DFT results

Rb2In3Re5O20 (rubidium indium rhenium oxide) [C2/c, no. 15] by r2SCAN -> magnetization M 0.00 Bohr magnetons per atom
NbGa24B7N32 [P1, no. 1] by HSE06 -> average volume per atom 10.5 Å^3/atom
BaPdSi (barium palladium silicide) [P-6m2, no. 187] by r²SCAN+rVV10 -> shear elastic modulus 16 GPa, Young's modulus E 44 GPa
La23CmCu24Bi32 [I-4, no. 82] by HSE06 -> theoretical energy gap 0.51 eV
Ag2WSe4 (silver tungsten selenide) [I-42m, no. 121] by r2SCAN -> magnetization M 0.00 Bohr magnetons per atom
(100) Ti4Ga2NaKO12 surface [C2/c, no. 15] by band alignment in G0W0 (on r²SCAN's bands) -> G₀W₀ ionization energy (IE) of the lowest-energy facet 5.63 eV, G0W0 electron affinity of the most stable surface 0.22 eV
MgTa2O6 [P321] by r2SCAN -> average volume per atom 11.0 Å^3/atom; vs measured: MgTa2O6 (P42/mnm): volume = 11.38 Å³/atom (diffraction)
ZnInGeAs3 [Cm] by the study of doping limits (r²SCAN+rVV10, against HSE06's band edges) -> upper limit of the Fermi level under n-type doping, measured down from the CBM -0.25 eV, E_pin(p-type) − E_VBM -0.25 eV
CsCuZrSe3 [Cmcm], (010) surface by r2SCAN -> ionization energy 1.57 eV
Ca5Mo4O20As [I41/a, no. 88] by r²SCAN+U -> average volume per atom 12.8 Å^3/atom
Mg2Cd3Se5 (magnesium cadmium selenide) [I-4m2, no. 119] by r²SCAN+rVV10 -> shear elastic modulus 15 GPa, Young's modulus E 42 GPa
intermetallic Mn2Co2Al [I4/mmm, no. 139] by r2SCAN -> volumetric mass density 6.90 g/cm³, E_compound − E_competing phases 54 meV/atom, cohesion energy 4.20 eV per atom, electronic density of states at the Fermi level N(EF) 0.44 per eV per atom
LiMg3Ga3Te8 (lithium magnesium gallium telluride) [P-4, no. 81] by HSE06 -> theoretical energy gap 2.38 eV
(010) AlKOS surface [Cmce, no. 64] by r²SCAN+rVV10 -> IE (semilocal DFT) 4.15 eV, electron affinity χ from a semilocal functional 0.40 eV
RbNa2Pd3P2 (rubidium sodium palladium phosphide) [R-3m, no. 166] by r2SCAN -> K0 42 GPa
Pb8La4V5S22 [P-1] by r²SCAN+rVV10 -> magnetization M 0.00 Bohr magnetons per atom
ZrSeS [P-31m, no. 162] by r²SCAN+rVV10 -> volumetric mass density 4.59 g/cm³, E_compound − E_competing phases 34 meV/atom, cohesion energy 5.55 eV per atom
SiC53 [F-43m, no. 216] by HSE06 -> volumetric mass density 3.56 g/cm³, E_compound − E_competing phases 156 meV/atom
Zr2BiN [P63/mmc] by r2SCAN -> K0 139 GPa
GaAs (gallium arsenide) [P42/mnm, no. 136] by HSE06 -> theoretical energy gap 1.34 eV; vs measured: GaAs (F-43m): band gap = 1.43 eV (bulk)
TaK2NCl4 [P4mm, no. 99] by r²SCAN+rVV10 -> magnetization M 0.00 Bohr magnetons per atom
SrCa2Ru2O7 [Cmc21] by r²SCAN+rVV10 (remark: the magnetic order is undecided) -> magnetization M 0.33 Bohr magnetons per atom
Lu2Ca2LiNaSi2O8F4 [I41/acd, no. 142] by r²SCAN+U ΔSCF, scaled to measurement -> energy of the first 4f→5d absorption band of Ce³⁺ 3.17 eV, Ce³⁺ 5d → 4f emission band position 2.86 eV
WBO4 [I41/amd] by r²SCAN+U -> ΔHf -2.31 eV per atom